First-principles data

At the G0W0@r2SCAN level, hexagonal SrAuAs (#194) shows a G0W0 electron lifetime at 2 eV of 14.3 fs, a G0W0 electron inelastic mean free path at 2 eV of 7.1 nm, a G0W0 electron inelastic mean free path at 5 eV of 1.8 nm, an inelastic lifetime τ of 2 eV holes in the G0W0 approximation of 11.8 fs and a hot-hole inelastic mean free path λ_h at 2 eV from one-shot GW of 6.0 nm.
At the DFT (r2SCAN) level, monoclinic Pd₁₆B₃ (#15) shows a bulk modulus K of 173 GPa.
According to a model fitted to full electron-phonon transport (PBEsol, on bands fitted to HSE06's), monoclinic ordered In₀.₅Ga₀.₅AlO₃ (#15) has a peak directionally averaged thermoelectric power factor for electrons, predicted by a model fit to full matrix elements of 3.1 μW/(cm K²).
According to linear response in r2SCAN, orthorhombic Ca₂Pt₂Cu (#71) has an e-ph coupling parameter λ from the r²SCAN meta-GGA of 0.21.
According to DFT (r2SCAN), breyite (CaSiO3) (P-1) has a ρ of 3.08 g/cm³, an E_hull (compound itself excluded from the hull) of 14 meV atom⁻¹ and an E_coh of 6.30 eV per atom. In the lab, it shows a density of 2.92 g/cm³ (β (wollastonite)).
According to DFT (r2SCAN), tetragonal Ni₂AlSi₃ (#115) has a G-modulus of 87 GPa and a Young modulus of 223 GPa.
According to DFT (r2SCAN), cubic Pt₇Ga (#225) has a bulk modulus K of 255 GPa.
At the DFT (r2SCAN) level, orthorhombic Zr₂TiN (#71) shows an E_form of -1.04 eV per atom.
According to hybrid DFT (HSE06), tetragonal CsLiZnS₂ (#119) has an average volume per atom of 23.4 Å³/atom.
According to DFT (r2SCAN), the (001) facet of tetragonal Y₆In₃O₂ (#139) has a surface energy of 0.70 J/m^2.
According to DFT (r2SCAN), orthorhombic caesium chromate (Cs₂CrO₄) (#62) has a bulk modulus K of 25 GPa.
According to DFT (r2SCAN), the (001) facet of tetragonal Y₅Ag₂Bi (#140) has an E_vac − E_F of 3.57 eV.
According to G0W0@r2SCAN, tetragonal molybdenum borosilicide (Mo₅SiB₂) (#140) has a G0W0 electron lifetime at 2 eV of 5.9 fs, a G0W0 electron inelastic mean free path at 2 eV of 1.4 nm, a G0W0 electron inelastic mean free path at 5 eV of 0.6 nm, an inelastic lifetime τ of 2 eV holes in the G0W0 approximation of 10.9 fs and a hot-hole inelastic mean free path λ_h at 2 eV from one-shot GW of 2.9 nm.
At the hybrid DFT (HSE06) level, monoclinic SrTe₃O₈ (#15) (temperature: 300) shows a component of the lattice thermal conductivity tensor along c at 300 K (DFT-HSE06, BTE) of 5.97 W/m·K.
According to Boltzmann equation in the hybrid HSE06, bridgmanite (magnesium metasilicate) (temperature: 300, grain: 1000) has an average lattice thermal conductivity at 300 K from the Boltzmann transport equation (HSE06) of 16.02 W/m·K, a LTC in the most thermally resistive direction at 300 K from the phonon Boltzmann equation at the HSE06 level of 15.20 W/m·K, a κ_ph anisotropy ratio (max/min, 300 K, HSE06-BTE) of 1.09, a HSE06-BTE average phonon linewidth normalized by frequency at 300 K of 1.17 %, a HSE06 BTE fraction of phonon thermal conductivity arising from intermode tunneling at 300 K of 5.24 % and an average lattice thermal conductivity at 300 K for a grain size of 1000 nm (BTE, HSE06) of 14.73 W/m·K. When it is measured, the thermal conductivity is 5.1 W/(m K) (polycrystal, 295 K).
According to perturbation theory (r2SCAN), rhombohedral ScGa(BO₃)₂ (#148) has a high-frequency dielectric constant used as input to AMSET of 3.6.
At the Boltzmann equation in r2SCAN level, Ca3UO6 (R-3) shows an off-diagonal share of the lattice thermal conductivity at 300 K from r2SCAN Boltzmann transport of 6.80 %, a lattice thermal conductivity anisotropy κ_max/κ_min at 300 K (r2SCAN) of 1.05, a lowest directional κ_L at 300 K (r2SCAN) of 6.03 W/m·K, a r2SCAN average phonon linewidth-to-frequency ratio at 300 K of 1.6 % and an isotropic average of the lattice thermal conductivity tensor at 300 K (Boltzmann transport, r2SCAN meta-GGA) of 6.22 W/m·K.
At the r2SCAN+D4 level, AlSiSe3 (P-31m) shows a bulk modulus K of 35 GPa.
At the rev-vdW-DF2 level, rhombohedral La₅S₄Br (#166) shows an average volume per atom of 25.6 Å³/atom.
According to DFT (r2SCAN), monoclinic Ba₂BiNbO₆ (#12) has a high-frequency dielectric constant ε_∞ (r2SCAN) of 5.47.
At the DFT (r2SCAN) level, CdGaON (Pmn21) shows a ρ of 6.59 g/cm³, an E_hull (compound itself excluded from the hull) of 63 meV atom⁻¹ and an E_coh of 3.78 eV per atom.
At the DFT (r2SCAN) level, rhombohedral Bi₆NbO₁₂ (#148) shows an avg. imaginary dielectric constant from band-to-band transitions (800–2500 nm) of 1.9, an average 700–1350 nm optical absorption per particle volume for a small spherical nanoparticle in water of 3.7 μm² per μm³ and an average 400–700 nm optical absorption per particle volume for a small spherical nanoparticle in water of 1.5 μm² per μm³.
At the strained cells' stresses (r2SCAN) level, tetragonal SrZnPF (#129) shows an input longitudinal modulus for the AMSET calculation of 117 GPa.
At the r2SCAN+rVV10 level, Cu3TaTe3S (R3m) shows a ρ of 6.70 g/cm³, an E_hull (compound itself excluded from the hull) of 18 meV atom⁻¹ and an E_coh of 4.31 eV per atom.